Calculated properties

compound; space group; system; experimental value; method; remark; result
Cd3STe2; Imm2, No. 44; -3% biaxial (001) strain at constant perpendicular cell length; -; PBEsol; -; "strain energy Es 19.99 meV per atom; mean in-plane stress (negative in compression) -3.474 GPa"
CdZnSSe; Pmn2_1, No. 31; -; Cd0.5Zn0.5S0.5Se0.5 (wurtzite, P63mc): band gap 2.43 eV (film, 300 K, optical transmission); LDA; -; calculated energy gap 0.9 eV
Cu3Au-type VIr3; -; +3% strain along [001], no Poisson relaxation; -; optB88-vdW; -; "D(E) averaged from about 0.2 eV below to about 0.2 eV above EF 0.610 states/eV per atom; Fermi-surface average of vF 4.516 10⁵ m/s; strain energy Es 19.59 meV per atom; axial stress under uniaxial loading (tensile positive) 14.42 GPa"
Cu2SiO3; Cmc2_1, No. 36; -0.8% isotropic strain within the (100) plane; -; PBEsol+D3; -; calculated lowest direct bandgap 1.238 eV
Sc4PSe3; Pm-3m, No. 221; -1% isotropic strain within the (111) plane; -; HSE06; -; "strain energy Es 1.848 meV per atom; mean in-plane stress (negative in compression) -1.474 GPa"
chalcopyrite InGaP2; I-42d, No. 122; -; InGaP2 (alloy, F-43m): band gap 1.9 eV (295 K); HSE06; -; calculated lowest direct bandgap 1.964 eV
CaPdO3; C2/m; -; -; HSE06; -; calculated energy gap 3.0 eV
LaPdSb; F-43m, No. 216; -; -; HSE06; -; lowest zone-centre optic mode frequency (negative when imaginary) 110.8 cm⁻¹
KCuCl2; I-42d, No. 122; +1.5% isotropic strain within the (001) plane; -; PBEsol; without LO-TO splitting; highest phonon wavenumber at q = 0 (without LO–TO splitting) 268 cm⁻¹
LaIr2B2C; I4/mmm, No. 139; -; -; r2SCAN; -; "phonon resistivity ρph perpendicular to c at room temperature 13.95 μΩ·cm; phonon resistivity ρph parallel to c at room temperature 24.49 μΩ·cm; electron-phonon coupling constant λ 0.396; electronic mean free path ℓ at room temperature 8.937 nm"
Ga3AlN3As; Pm, No. 6; -; -; PBEsol; -; lowest zone-centre optic mode frequency (negative when imaginary) 59.74 cm⁻¹
Ga5P3Sb2; R3m, No. 160; +1% isotropic strain within the (11-20) plane; -; r2SCAN; without LO-TO splitting; highest phonon wavenumber at q = 0 (without LO–TO splitting) 359 cm⁻¹
NbW; Pm-3m, No. 221; -; -; PBEsol+DMFT; -; "maximum PM-phase persistent d-shell moment 0.034 Bohr magnetons; instantaneous d-shell moment (maximum over sites) 1.703 Bohr magnetons; mass enhancement factor 1.031"
CuAgHgSnS4; I-4, No. 82; -; -; r2SCAN; -; "cell parameter a 5.737 Å; c-axis length 11.15 Å; volumetric mass density 5.604 g/cm^3; nearest-neighbor distance averaged over all atoms 2.378 Å"
Ti2RhPtPb2; P-6m2; -; -; PBEsol; -; D(E) averaged from about 0.2 eV below to about 0.2 eV above EF 0.760 states/eV per atom
Li2TlAlSe4; I-4, No. 82; -1% isotropic strain within the (001) plane; -; MN15-L; -; calculated energy gap 2.1 eV